DFT results

Task: estimate the r2SCAN result for HgMg4Se2Te3 (space group R3m) (uniaxial strain ε = -0.8% along [11-20]).
Answer: cell parameter along the c axis 54.53 Å, D_calc 4.498 g/cm3, mean nearest-neighbour (NN) spacing 2.694 Å, minimum distance from Hg to its nearest neighbors 2.680 Å, maximum distance from Hg to its first-shell neighbors 2.796 Å and average strain perpendicular to the loading direction 0.264 %

Q: What does r2SCAN+rVV10 give for CoC4N2H4Br2 (space group Cmmm) (remark: doubtful)?
A: The cell parameter along the c axis is 3.658 Å.

Task: estimate the r2SCAN result for HfTiZr4Ga4 (space group P4/m) (remark: doubtful).
Answer: cell parameter along the c axis 3.784 Å

Task: estimate the HSE06 result for MgCd2HgS4 (space group I-42m) (uniaxial strain ε = -0.8% along [100]).
Answer: cell parameter along the c axis 11.76 Å, D_calc 4.830 g/cm3, mean nearest-neighbour (NN) spacing 2.488 Å, minimum distance from Mg to its nearest neighbors 2.449 Å, maximum distance from Mg to its first-shell neighbors 2.449 Å and average strain perpendicular to the loading direction 0.333 %

Q: What does r2SCAN give for TiVO4 (space group I41md) (+2% uniaxial strain along [100])?
A: The cell parameter along the c axis is 5.828 Å, the D_calc is 4.380 g/cm3, the mean nearest-neighbour (NN) spacing is 1.854 Å, the minimum distance from V to its nearest neighbors is 1.820 Å and the maximum distance from V to its first-shell neighbors is 2.045 Å.

Task: estimate the PBEsol result for GaSeF (space group P63mc) (remark: doubtful).
Answer: cell parameter along the c axis 7.225 Å

Q: What does PBEsol give for roquesite (CuInS2) (uniaxial strain ε = +2% along [100])?
A: The cell parameter along the c axis is 10.96 Å, the D_calc is 4.826 g/cm3, the mean nearest-neighbour (NN) spacing is 2.337 Å, the minimum distance from Cu to its nearest neighbors is 2.286 Å, the maximum distance from Cu to its first-shell neighbors is 2.288 Å and the average strain perpendicular to the loading direction is -0.791 %.
When unstrained CuInS2 (chalcopyrite, I-42d) is measured, c = 11.141 Å and the density is 4.71 g/cm³.

Task: estimate the HSE06 result for Sn5S2Se2Te (space group R3m) (biaxial ε_∥ = -0.8%, (10-10) plane).
Answer: cell parameter along the c axis 52.72 Å

Task: estimate the HSE06 result for RbNiO6I (space group P312) (at p = 6 GPa).
Answer: cell parameter along the c axis 6.082 Å, D_calc 4.874 g/cm3, mean nearest-neighbour (NN) spacing 1.942 Å, minimum distance from Rb to its nearest neighbors 2.712 Å, maximum distance from Rb to its first-shell neighbors 2.712 Å and relative change in volume ΔV/V_0 -8.591 %

Q: What does HSE06 give for CsCuF6 (space group R-3) (biaxial ε_∥ = +1.5%, (10-10) plane)?
A: The cell parameter along the c axis is 8.090 Å, the D_calc is 3.528 g/cm3, the mean nearest-neighbour (NN) spacing is 1.928 Å, the minimum distance from F to its nearest neighbors is 1.753 Å, the maximum distance from F to its first-shell neighbors is 1.753 Å and the strain perpendicular to the (10-10) plane is -1.220 %.

Q: What does r2SCAN give for Pt3AgIn2 (space group P4/mmm) (remark: doubtful: two programs disagree under PBEsol)?
A: The cell parameter along the c axis is 11.20 Å.

Q: What does r2SCAN give for Ru3Ni2GeSi4 (space group Amm2) (remark: doubtful)?
A: The cell parameter along the c axis is 20.19 Å.

Q: What does r2SCAN give for PdAuAl2 (space group P-3m1) (remark: doubtful: two programs disagree under PBEsol)?
A: The cell parameter along the c axis is 5.484 Å.

Q: What does r2SCAN give for Bi2Se3 (space group P31c) (-1% biaxial strain in the (10-10) plane)?
A: The cell parameter along the c axis is 7.395 Å, the D_calc is 7.142 g/cm3, the mean nearest-neighbour (NN) spacing is 2.702 Å, the minimum distance from Se to its nearest neighbors is 2.673 Å, the maximum distance from Se to its first-shell neighbors is 3.097 Å and the strain perpendicular to the (10-10) plane is 0.768 %.
Experimentally, unstrained Bi2Se3 (R-3m) has a density of 7500 kg/m³.

Q: What does r2SCAN give for CaPdP (space group P63/mmc) (-1% biaxial strain in the (10-10) plane)?
A: The cell parameter along the c axis is 8.300 Å, the D_calc is 4.985 g/cm3, the mean nearest-neighbour (NN) spacing is 2.598 Å, the minimum distance from Ca to its nearest neighbors is 3.116 Å, the maximum distance from Ca to its first-shell neighbors is 3.153 Å and the strain perpendicular to the (10-10) plane is 0.738 %.

Q: What does PBEsol give for Co3Cu5 (space group P4/mmm) (remark: doubtful)?
A: The cell parameter along the c axis is 14.72 Å.

Q: What does r2SCAN give for Cs2RuCl5Br (space group I4mm) (-0.75% uniaxial strain along [100])?
A: The cell parameter along the c axis is 10.31 Å, the D_calc is 3.735 g/cm3, the mean nearest-neighbour (NN) spacing is 2.652 Å, the minimum distance from Cl to its nearest neighbors is 2.338 Å, the maximum distance from Cl to its first-shell neighbors is 2.361 Å and the average strain perpendicular to the loading direction is 0.192 %.

Task: estimate the r2SCAN result for hexagonal close-packed Lu (uniaxial strain ε = +1.5% along [11-20]).
Answer: cell parameter along the c axis 5.439 Å, D_calc 9.940 g/cm3, mean nearest-neighbour (NN) spacing 3.396 Å, minimum distance from Lu to its nearest neighbors 3.396 Å, maximum distance from Lu to its first-shell neighbors 3.557 Å and average strain perpendicular to the loading direction -0.341 %
Measurements on unstrained Lu (P63/mmc) find a density of 9.841 g/cm³ (298 K). Measurements on unstrained Lu (hcp, P63/mmc) find a = 3.5, c = 5.5 Å.

Task: estimate the r2SCAN result for Na4Ga3Ge (space group Pmm2) (remark: doubtful).
Answer: cell parameter along the c axis 10.26 Å

Q: What does PBEsol give for Eu2PBr (space group R-3m) (-1% uniaxial strain along [11-20])?
A: The cell parameter along the c axis is 20.98 Å, the D_calc is 6.518 g/cm3, the mean nearest-neighbour (NN) spacing is 2.917 Å, the minimum distance from Br to its nearest neighbors is 3.112 Å, the maximum distance from Br to its first-shell neighbors is 3.118 Å and the average strain perpendicular to the loading direction is 0.282 %.
In experiments on unstrained Eu2PBr (anti-NaFeO2 type, R-3m), a = 4.385, c = 21.9 Å.

Q: What does r2SCAN give for GaAl4N2P3 (space group R3m) (biaxial ε_∥ = -0.8%, (10-10) plane)?
A: The cell parameter along the c axis is 43.82 Å, the D_calc is 3.070 g/cm3, the mean nearest-neighbour (NN) spacing is 2.093 Å, the minimum distance from N to its nearest neighbors is 1.859 Å, the maximum distance from N to its first-shell neighbors is 2.154 Å and the strain perpendicular to the (10-10) plane is 0.625 %.

Task: estimate the r2SCAN result for WC-type TaN (biaxial ε_∥ = -1.2%, (10-10) plane).
Answer: cell parameter along the c axis 2.850 Å, D_calc 15.30 g/cm3, mean nearest-neighbour (NN) spacing 2.206 Å, minimum distance from Ta to its nearest neighbors 2.206 Å, maximum distance from Ta to its first-shell neighbors 2.221 Å and strain perpendicular to the (10-10) plane 0.649 %
As measured, unstrained TaN (P-6m2) has a = 2.94, c = 2.89 Å (single crystal, single-crystal XRD). As measured, unstrained TaN (hexagonal, P-62m) has a density of 14.1 g/cm³ (directly measured, not X-ray density).

Task: estimate the r2SCAN+rVV10 result for C20H8Cl2Mn2O8S2 (space group P-1) (remark: doubtful).
Answer: cell parameter along the c axis 9.302 Å
In the lab, it shows a = 8.247, b = 8.872, c = 9.558 Å (single crystal, 133 K, single-crystal X-ray diffraction, on the paper's own axes).

Q: What does r2SCAN give for TiCr5Ga2 (space group P-4m2) (+3% uniaxial strain along [100])?
A: The cell parameter along the c axis is 4.545 Å, the D_calc is 7.367 g/cm3, the minimum distance from Ti to its nearest neighbors is 2.251 Å, the maximum distance from Ti to its first-shell neighbors is 2.294 Å and the average strain perpendicular to the loading direction is -0.622 %.

Q: What does r2SCAN give for NiAu8 (space group I4/mmm) (+2% uniaxial strain along [100])?
A: The cell parameter along the c axis is 3.959 Å, the D_calc is 17.88 g/cm3, the mean nearest-neighbour (NN) spacing is 2.815 Å, the minimum distance from Au to its nearest neighbors is 2.794 Å, the maximum distance from Au to its first-shell neighbors is 3.046 Å and the average strain perpendicular to the loading direction is -0.857 %.

Task: estimate the r2SCAN result for CuGePSe (space group R3m) (biaxial ε_∥ = +1.5%, (10-10) plane).
Answer: cell parameter along the c axis 19.34 Å, D_calc 4.948 g/cm3, mean nearest-neighbour (NN) spacing 2.295 Å, minimum distance from Ge to its nearest neighbors 2.376 Å, maximum distance from Ge to its first-shell neighbors 2.435 Å and strain perpendicular to the (10-10) plane -1.419 %

Task: estimate the r2SCAN result for Ni6CoSi7 (space group P4/mmm) (-1% biaxial strain in the (100) plane).
Answer: cell parameter along the c axis 19.57 Å, D_calc 6.650 g/cm3, mean nearest-neighbour (NN) spacing 2.401 Å, minimum distance from Ni to its nearest neighbors 2.393 Å, maximum distance from Ni to its first-shell neighbors 2.439 Å and strain perpendicular to the (100) plane 1.867 %

Q: What does r2SCAN give for alpha-Ti3C2Si (biaxial ε_∥ = +3%, (10-10) plane)?
A: The cell parameter along the c axis is 18.22 Å, the D_calc is 4.312 g/cm3, the mean nearest-neighbour (NN) spacing is 2.209 Å, the minimum distance from Ti to its nearest neighbors is 2.078 Å, the maximum distance from Ti to its first-shell neighbors is 2.231 Å and the strain perpendicular to the (10-10) plane is -1.382 %.
In the lab, unstrained Ti3C2Si (312 MAX phase, P63/mmc) shows a density of 4.5 g/cm³. In the lab, unstrained Ti3C2Si (P63/mmc) shows a = 3.065, c = 17.635 Å (diffraction).

Task: estimate the r2SCAN result for Mo4AlGeC2 (space group P-6m2) (+1.2% biaxial strain in the (10-10) plane).
Answer: cell parameter along the c axis 13.15 Å, D_calc 7.827 g/cm3, mean nearest-neighbour (NN) spacing 2.271 Å, minimum distance from Mo to its nearest neighbors 2.103 Å, maximum distance from Mo to its first-shell neighbors 2.140 Å and strain perpendicular to the (10-10) plane -1.014 %

Task: estimate the r2SCAN result for HfTiZr4Si4 (space group P4/m) (remark: doubtful).
Answer: cell parameter along the c axis 3.730 Å

Task: estimate the r2SCAN result for Ca2Au5Al2 (space group P4/mmm) (biaxial ε_∥ = +1%, (100) plane).
Answer: cell parameter along the c axis 8.712 Å, D_calc 10.08 g/cm3, mean nearest-neighbour (NN) spacing 2.717 Å, minimum distance from Au to its nearest neighbors 2.519 Å, maximum distance from Au to its first-shell neighbors 3.253 Å and strain perpendicular to the (100) plane -1.203 %

Q: What does r2SCAN give for BaPd2Ga (space group R-3m) (-1.5% biaxial strain in the (0001) plane) (remark: doubtful)?
A: The cell parameter along the c axis is 17.00 Å and the minimum distance from Ba to its nearest neighbors is 3.371 Å.